Calculated properties

- Ta2V3W (space group R-3m), -2% biaxial strain in the (11-20) plane: PBEsol cell volume per atom 14.9 Å^3/atom
- C17H15NO4 (space group P1): rVV10 (remark: doubtful: the cell isn't fully relaxed) cell volume per atom 9.2 Å^3/atom [experimental value: volume = 10.02 Å³/atom (293 K, diffraction)]